PBEsol predicts that AlCdAsTe [R3m, no. 160] has an elastic Debye temperature of 235.5 K.
revTPSS gives GaBaBO$_{4}$ [Pnma, no. 62] (remark: doubtful) a hole mass (harmonic mean over directions) of 2.479 m_e.
PBEsol gives Co4VGe [Pmc21] a density of 9.138 g/cm³, a mean distance to the nearest neighbour of 2.366 Å, a lattice constant a of 3.642 Å, a lattice constant b of 7.297 Å, a lattice constant c of 4.913 Å and a mean distance from the V site to its 10 nearest neighbours of 2.435 Å.
r2SCAN gives TiAlLaO$_{5}$ [C2/c, no. 15] (under biaxial strain of +1.5% in the (001) plane) an energy relative to the unstrained cell of 4.209 meV/atom and a mean in-plane stress, positive in tension of 3.807 GPa.
PBEsol gives AuNb [Pnma, no. 62] (remark: without LO-TO splitting) a highest zone-center phonon frequency of 213 cm-1.
DSH predicts that Mg3MoN4 [Pmn21] has a calculated smallest direct gap of 5.158 eV.
OFR2 gives SnSbSe2 [P21/m] a density of states within about 0.2 eV of the Fermi level of 0.171 states/eV per atom.
vdW-DF-cx gives PbZn7O8 [P3m1] a mean electron effective mass of 0.63 m_e.
LDA gives ScHI2 [R3m] (+1.5% shear strain between [1-100] and [0001]) a hole mass (harmonic mean over directions) of 1.327 m_e, an energy relative to the unstrained cell of 0.135 meV/atom and a shear stress of 0.134 GPa.
TM predicts that ZnLu$_{2}$Si [P4/mmm, no. 123] has a mean Fermi velocity of 4.814 10⁵ m/s.
PBEsol gives Na2AgTlF6 [R3] (at 5 GPa) a mean electron effective mass of 0.56 m_e.
optB88-vdW gives KHBr$_{2}$ [I4/mcm, no. 140] an elastic Debye temperature of 186.1 K.
PET-MAD-S 1.6 (machine-learned potential) gives GaPdY [P-62m, no. 189] (remark: without LO-TO splitting) a highest zone-center phonon frequency of 190 cm-1.
PBEsol predicts that GeNi2SiSr [#107] has a lowest optical phonon at the zone centre (negative if imaginary) of 94.68 cm⁻¹.
r2SCAN predicts that Ga$_{3}$Pt$_{4}$ScSr$_{2}$ [P-4m2, no. 115] has a volume of 20.3 Å³/atom.
Experiment gives NiRbF3 (P63/mmc) a net moment of 0.151 μB/atom (at 4.2 K, from the saturation magnetisation, on a single crystal). PBEsol predicts that cubic NiRbF$_{3}$ [Pm-3m, no. 221] has a net magnetic moment of 0.00 μB/atom.
HSE06+D3(BJ) predicts that PtTaS2Se2 [C2/m] (remark: doubtful: it includes the strain energy of another functional's geometry) has a formation energy of -0.63 eV/atom.
PBEsol gives Al$_{4}$Au$_{4}$PdNi$_{3}$Pt$_{4}$ [I4mm, no. 107] a formation energy of -0.50 eV/atom.
AM05 gives Ge$_{4}$RuP$_{4}$ [P1, no. 1] (uniaxial [100] strain of -2.25%) a calculated smallest direct gap of 1.094 eV.
PET-OMat-S (machine-learned potential) gives NaLi2AcSb2 [P-3m1] a lowest optical phonon at the zone centre (negative if imaginary) of 72.74 cm⁻¹.
HSE06 predicts that Sn$_{8}$GaTlZn$_{6}$Ba$_{4}$ [I-42m, no. 121] has a formation energy of -0.43 eV/atom.
PBEsol predicts that Pd$_{2}$TiZrSi$_{2}$ [R3m, no. 160] (under biaxial strain of +2.4% in the (11-20) plane) has a calculated band gap of 0.53 eV.
rVV10 gives Al$_{3}$Ga$_{5}$N$_{7}$As [P3m1, no. 156] a density of states within about 0.4 eV of the Fermi level of 0.094 states/eV per atom.
r2SCAN predicts that Bi$_{2}$LaLi$_{2}$Ag [P-3m1, no. 164] has a mean electron effective mass of 0.28 m_e.